DFT results

With GGA-PBEsol, we obtain for CsRbMnCl4Br2 (I-4m2, #119) a largest atomic spin magnetic moment of 2.837 μB.
With r²SCAN+SOC, we obtain for BaNiGa2 (Cmcm, #63) (+2.25% [001]/[010] shear strain) an electronic density of states near the Fermi level (within about 0.2 eV) of 0.564 states/eV per atom.
With GFN1-xTB (tight binding), we obtain for RhCu7 (P-6m2) a K0 of 82 GPa.
With r²SCAN50, we obtain for Hg2Zn3Se4Te (R3m, #160) a calculated band-gap energy of 2.94 eV.
Calculations on Mg3WCu12 (P4/mmm) with SevenNet-l3i5 (machine-learned potential) yield a second-order elastic constant C44 of 57.00 GPa, an isotropic Poisson ratio (VRH) of 0.370, a longitudinal sound speed in the polycrystalline material of 4.714 km/s, a polycrystalline transverse sound velocity of 2.142 km/s and a θD from the mean sound velocity of 303.6 K.
Calculations on Ge4RuP4 (P1) (-1.5% uniaxial strain along [100]) with r²SCAN yield a conduction-band effective mass of 0.24 m0.
With r²SCAN, we obtain for V8CrMo3 (C2/m, #12) (+1.5% biaxial strain in (100), no Poisson relaxation) an average nearest-neighbor distance of 2.576 Å, a smallest first-neighbour distance of vanadium of 2.550 Å and a longest V bond length in the first coordination shell of 3.112 Å.
With BEEF-vdW, we obtain for MnCo3Ni12 (P4/mmm, #123) a net magnetization of 1.00 μB per atom.
With HSE, we obtain for ZnGa2GeN4 (I-42m) a volume of 11.4 A^3/atom.
With SCAN+rVV10, we obtain for C5FeSe5 (C2/c, #15) (remark: doubtful: it includes the strain energy of another functional's geometry) a formation enthalpy of 1.03 eV/atom.
With MACE-MPA-0 (machine-learned potential), we obtain for Mn2Ir5Rh5 (Pmmm, #47) a volume of 14.1 A^3/atom.
When CaNb2O6 (Pbcn) is measured, the formation enthalpy is -2664 kJ/mol (powder, 298.15 K). Calculations on CaNb2O6 (P4/mmm, #123) with LDA (remark: doubtful: it includes the strain energy of another functional's geometry) yield a formation enthalpy of -3.22 eV/atom.
With MACE-MPA-0 (machine-learned potential), we obtain for PdAu8 (I4/mmm, #139) (remark: without LO-TO splitting) a highest-frequency Γ mode without LO–TO splitting of 133 cm-1.
With rev-vdW-DF2, we obtain for Hf2ZrSn2Se10 (P-3m1, #164) a volume of 25.6 A^3/atom.
Calculations on MnGe (P6/mmm) with PET-OMat-S (machine-learned potential) yield a second-order elastic constant C44 of 80.92 GPa, an isotropic Poisson ratio (VRH) of 0.212, a longitudinal sound speed in the polycrystalline material of 5.950 km/s, a polycrystalline transverse sound velocity of 3.596 km/s and a θD from the mean sound velocity of 479.4 K.
Calculations on CaPt2GaPb (P4/nmm) with r²SCAN yield a cell length a of 4.218 Å, a cell length c of 11.87 Å, a mass density of 11.12 g/cm³, an average nearest-neighbor distance of 2.755 Å, a smallest first-neighbour distance of gallium of 2.539 Å and a longest Ga bond length in the first coordination shell of 2.539 Å.
Calculations on YGaO3 (P4mm) with rev-vdW-DF2 yield a formation enthalpy of -2.79 eV/atom.
With MACE-MPA-0 (machine-learned potential), we obtain for Ta3Pd2PtIn3 (P-62m, #189) a Voigt–Reuss–Hill shear modulus of 43.54 GPa, a VRH Young's modulus of 119.7 GPa, a second-order elastic constant C11 of 249.7 GPa, a second-order elastic constant C12 of 141.9 GPa, a second-order elastic constant C13 of 139.1 GPa and a second-order elastic constant C33 of 154.2 GPa.
With HSE12, we obtain for Ti5Ni6Al (Immm, #71) a calculated band-gap energy of 0.00 eV.
Calculations on Mo2RhNi (P4/mmm, #123) with HSE yield a lowest zone-center optical phonon frequency (negative if imaginary) of 134.2 cm-1.
With PET-MAD-S 1.6 (machine-learned potential), we obtain for Ir4AgGa3 (P4/mmm, #123) a lowest zone-center optical phonon frequency (negative if imaginary) of 61.39 cm-1.
With LDA, we obtain for Fe4STe3 (P4mm, #99) (under biaxial strain of +3% in the (001) plane) an electronic density of states near the Fermi level (within about 0.2 eV) of 0.865 states/eV per atom, a spin polarization near the Fermi level of 11.48 % and a largest atomic spin magnetic moment of 2.074 μB.
Calculations on Li6TaBiO8 (Fmm2, #42) (uniaxial [010] strain of -2%) with HSE yield a volume of 9.6 A^3/atom.
Calculations on Ti2CoMg (F-43m) with BEEF-vdW (remark: doubtful) yield a second-order elastic constant C12 of 84.78 GPa, a second-order elastic constant C44 of 28.24 GPa, a largest atomic spin magnetic moment of 0.913 μB, an isotropic Poisson ratio (VRH) of 0.403, a longitudinal sound speed in the polycrystalline material of 4.959 km/s and a polycrystalline transverse sound velocity of 1.999 km/s.